{"compound": "ordered Sr0.75Ca0.25S", "space_group": "Cmmm", "method": "r2SCAN", "density [g/cm³]": 3.381, "mean distance to the nearest neighbour [Å]": 2.954, "lattice constant a [Å]": 8.431, "lattice constant b [Å]": 11.92, "lattice constant c [Å]": 4.215, "mean distance from S to its 6 nearest neighbours [Å]": 2.981}
{"compound": "W2IrNi", "space_group": "Pmm2", "method": "r2SCAN", "density [g/cm³]": 18.23, "mean distance to the nearest neighbour [Å]": 2.669, "lattice constant a [Å]": 2.727, "lattice constant b [Å]": 4.348, "lattice constant c [Å]": 4.753, "mean distance from the Ir site to its 12 nearest neighbours [Å]": 2.716}
{"compound": "Ti3NiRh2", "space_group": "P4/mmm", "method": "r2SCAN", "density [g/cm³]": 7.920, "mean distance to the nearest neighbour [Å]": 2.634, "lattice constant a [Å]": 2.986, "lattice constant c [Å]": 9.598, "mean distance from the Ni site to its 8 nearest neighbours [Å]": 2.591}
{"compound": "NiTeSe", "space_group": "P3m1", "method": "r2SCAN", "density [g/cm³]": 7.095, "mean distance to the nearest neighbour [Å]": 2.472, "lattice constant a [Å]": 3.715, "lattice constant c [Å]": 5.193, "mean distance from the Ni site to its 6 nearest neighbours [Å]": 2.489, "experiment": "NiTeSe (kitkaite, P-3m1): density 7.22 g/cm³ (measured specific gravity)"}
{"compound": "AuCu3In2", "space_group": "Amm2", "method": "r2SCAN", "density [g/cm³]": 10.77, "mean distance to the nearest neighbour [Å]": 2.700, "lattice constant a [Å]": 4.363, "lattice constant b [Å]": 3.203, "lattice constant c [Å]": 13.62, "mean distance from the Cu site to its 12 nearest neighbours [Å]": 2.832}
{"compound": "Mg3Ga", "space_group": "Pm-3m", "method": "PBEsol", "density [g/cm³]": 2.954, "mean distance to the nearest neighbour [Å]": 3.049, "lattice constant a [Å]": 4.312, "mean distance from the Ga site to its 12 nearest neighbours [Å]": 3.049}
{"compound": "Rb2P3N3", "space_group": "Fmmm", "method": "r2SCAN", "density [g/cm³]": 2.497, "mean distance to the nearest neighbour [Å]": 1.985, "lattice constant a [Å]": 7.720, "lattice constant b [Å]": 9.536, "lattice constant c [Å]": 11.05, "mean distance from N to its nearest neighbour [Å]": 1.534}
{"compound": "SrSi", "space_group": "R-3m", "method": "r2SCAN", "density [g/cm³]": 3.139, "mean distance to the nearest neighbour [Å]": 2.782, "lattice constant a [Å]": 4.086, "lattice constant c [Å]": 25.41, "mean distance from the Si site to its 3 nearest neighbours [Å]": 2.427, "experiment": "SrSi (CrB type (CaSi isotype), Cmcm): density 3.39 g/cm³ (single crystal)"}
{"compound": "ordered Cd0.2Hg0.8S0.2Te0.8", "space_group": "Imm2", "method": "r2SCAN", "density [g/cm³]": 7.256, "mean distance to the nearest neighbour [Å]": 2.767, "lattice constant a [Å]": 4.574, "lattice constant b [Å]": 4.580, "lattice constant c [Å]": 31.84, "mean distance from the Cd site to its 4 nearest neighbours [Å]": 2.716}
{"compound": "ordered Ba0.5Ca0.5Te", "space_group": "P4/mmm", "method": "r2SCAN", "density [g/cm³]": 4.618, "mean distance to the nearest neighbour [Å]": 3.386, "lattice constant a [Å]": 4.793, "lattice constant c [Å]": 6.772, "mean distance from the Ba site to its 6 nearest neighbours [Å]": 3.388}
{"compound": "Ba3Ca3Bi2SbH3", "space_group": "R32", "method": "HSE06", "density [g/cm³]": 5.093, "mean distance to the nearest neighbour [Å]": 2.734, "lattice constant a [Å]": 9.070, "lattice constant c [Å]": 14.76, "mean distance from Bi to its 3 nearest neighbours [Å]": 3.035, "mean distance from Sb to its 3 nearest neighbours [Å]": 2.999}
{"compound": "Ga3AlSb4", "space_group": "P3m1", "method": "r2SCAN", "density [g/cm³]": 5.179, "mean distance to the nearest neighbour [Å]": 2.657, "lattice constant a [Å]": 4.330, "lattice constant c [Å]": 14.28, "mean distance from the Sb site to its 4 nearest neighbours [Å]": 2.660}
{"compound": "Cr6AlSi", "space_group": "P4/mmm", "method": "r2SCAN", "remark": "doubtful", "density [g/cm³]": 5.978, "mean distance to the nearest neighbour [Å]": 2.540, "lattice constant a [Å]": 4.129, "lattice constant c [Å]": 5.980, "mean distance from the Cr site to its 12 nearest neighbours [Å]": 2.673}
{"compound": "Co3Ga", "space_group": "Fm-3m", "method": "PBEsol", "remark": "doubtful", "density [g/cm³]": 9.273, "mean distance to the nearest neighbour [Å]": 2.429, "lattice constant a [Å]": 5.610, "mean distance from the Co site to its 8 nearest neighbours [Å]": 2.429}
{"compound": "W2TiC2Si", "space_group": "Amm2", "method": "r2SCAN", "density [g/cm³]": 10.54, "mean distance to the nearest neighbour [Å]": 2.246, "lattice constant a [Å]": 2.849, "lattice constant b [Å]": 2.929, "lattice constant c [Å]": 17.66, "mean distance from the Ti site to its 2 nearest neighbours [Å]": 2.146}
{"compound": "ordered InP0.4As0.6", "space_group": "I-4m2", "method": "r2SCAN", "density [g/cm³]": 5.224, "mean distance to the nearest neighbour [Å]": 2.604, "lattice constant a [Å]": 4.265, "lattice constant c [Å]": 30.09, "mean distance from the In site to its 4 nearest neighbours [Å]": 2.610}
{"compound": "Ca4MgTe4S", "space_group": "Immm", "method": "HSE06", "density [g/cm³]": 4.098, "mean distance to the nearest neighbour [Å]": 2.987, "lattice constant a [Å]": 4.283, "lattice constant b [Å]": 6.292, "lattice constant c [Å]": 21.86, "mean distance from S to its 6 nearest neighbours [Å]": 2.952}
{"compound": "Cs4Ca2MgZnAs4", "space_group": "I-42m", "method": "HSE06", "density [g/cm³]": 4.129, "mean distance to the nearest neighbour [Å]": 3.128, "lattice constant a [Å]": 6.847, "lattice constant c [Å]": 17.18, "mean distance from Mg to its 4 nearest neighbours [Å]": 2.883, "mean distance from Zn to its 4 nearest neighbours [Å]": 2.824}
{"compound": "ZrTi7C2N2", "space_group": "Imm2", "method": "r2SCAN", "density [g/cm³]": 5.021, "mean distance to the nearest neighbour [Å]": 2.097, "lattice constant a [Å]": 6.236, "lattice constant b [Å]": 7.029, "lattice constant c [Å]": 7.217, "mean distance from Zr to its 3 nearest neighbours [Å]": 2.228}
{"compound": "CsIO3", "space_group": "R3m", "method": "r2SCAN", "density [g/cm³]": 4.960, "mean distance to the nearest neighbour [Å]": 2.096, "lattice constant a [Å]": 6.632, "lattice constant c [Å]": 8.116, "mean distance from the Cs site to its 6 nearest neighbours [Å]": 3.288, "experiment": "a = 6.605 Å; CsIO3 (phase not stated): density 4.934 g/cm³ (293 K)"}
{"compound": "Ti6Al2As", "space_group": "P-62m", "method": "r2SCAN", "density [g/cm³]": 4.619, "mean distance to the nearest neighbour [Å]": 2.646, "lattice constant a [Å]": 7.215, "lattice constant c [Å]": 3.318, "mean distance from the Al site to its 9 nearest neighbours [Å]": 2.743}
{"compound": "ZnPd3", "space_group": "I4/mmm", "method": "r2SCAN", "density [g/cm³]": 10.98, "mean distance to the nearest neighbour [Å]": 2.730, "lattice constant a [Å]": 3.903, "lattice constant c [Å]": 7.635, "mean distance from the Zn site to its 12 nearest neighbours [Å]": 2.740}
{"compound": "HgBe3S3Te", "space_group": "R3m", "method": "r2SCAN", "density [g/cm³]": 4.880, "mean distance to the nearest neighbour [Å]": 2.214, "lattice constant a [Å]": 3.381, "lattice constant c [Å]": 46.55, "mean distance from the Be site to its 4 nearest neighbours [Å]": 2.121}
{"compound": "MgSi2", "space_group": "R-3m", "method": "PBEsol", "density [g/cm³]": 2.345, "mean distance to the nearest neighbour [Å]": 2.533, "lattice constant a [Å]": 3.714, "lattice constant c [Å]": 14.31, "mean distance from the Si site to its 7 nearest neighbours [Å]": 2.652}